MgCo3O4 (space group P2/m, monoclinic), under uniaxial strain of -3.6% in the [010] direction by GGA-PBEsol => magnetic moment 0.00 μB/atom
ordered SnS0.5Se0.5, sheet, keeping the Pb2SSe lattice by HSE03 (remark: doubtful: the k-points may have missed a band edge, or a crossing of bands) => electron affinity 3.31 eV
Mn2HfTiO6 (space group R3, rhombohedral) by PBE+U => electron effective mass 2.44 m_e
Pb2SbNbO6 (space group Amm2, orthorhombic), (001) biaxial strain, ε = +2.4% by HSE06@PBE => calculated smallest direct gap 1.805 eV
SrVBi2 (space group I4/mmm), -1% biaxial strain in the (001) plane by GGA-PBEsol => magnetic moment 0.71 μB/atom
Li2SO3 (space group Cc, monoclinic) by MACE-MPA-0 (machine-learned potential) => volume 11.2 Å³/atom
MgMn6Sn6 (space group P6/mmm), +2% biaxial strain in the (0001) plane, other dimensions held by MACE-MPA-0 (machine-learned potential) => energy relative to the unstrained cell 7.053 meV/atom, mean in-plane stress, positive in tension 2.911 GPa
ordered Hf0.5Zr0.5O2 (space group P-4m2, tetragonal), [001], [110] shear strain component = +2.4% by GW (G0W0 from PBE) => calculated band gap 5.92 eV
ordered Cd0.5Zn0.5Te (space group P3m1, trigonal) by GGA-PBEsol (remark: without LO-TO splitting) => highest zone-center phonon 176 cm-1
γ-VH2 (space group Fm-3m, cubic) by r²SCAN => volume 6.1 Å³/atom [lab value: volume 6.49 Å³/atom (diffraction)]
NbVNi6 (space group C2/m, monoclinic), under uniaxial strain of +2% in the [001] direction, other dimensions fixed by GGA-PBE => calculated band gap 0.00 eV
ordered Ga0.5Al0.5Sb (space group P3m1, trigonal) by LDA => calculated band gap 0.22 eV
Li3As (space group P6/mmm, hexagonal) by GLLB-SC => calculated smallest direct gap 2.457 eV
LaZrBr2, sheet by GGA-PBEsol (remark: doubtful) => work function 4.25 eV
Al4O4TeSe (space group Cmmm, orthorhombic) by GGA-PBEsol => volume 12.9 Å³/atom
Rb2SiBrI5 (space group I4mm) by GGA-PBEsol (remark: doubtful: the gap is so narrow that the bands may be crossed or inverted) => calculated smallest direct gap 0.073 eV